K2Zn(CN)4 (Fd-3m) / LAK / ΔE$_f$ -0.23 eV per atom [lab value: formation enthalpy = -100 kJ/mol (298 K)]
ScGdS$_3$ (Pnma, No. 62) / PBEsol / ΔE$_f$ -2.07 eV per atom
L12 Pt$_3$Er / LDA / ΔE$_f$ -1.10 eV per atom [lab value: formation enthalpy = -374.4 kJ/mol, or -0.9701 eV/atom (powder, direct synthesis calorimetry)]
thenardite (disodium sulfate) / r²SCAN / ΔE$_f$ -1.97 eV per atom [lab value: formation enthalpy = -330.48 kcal/mol (291 K)]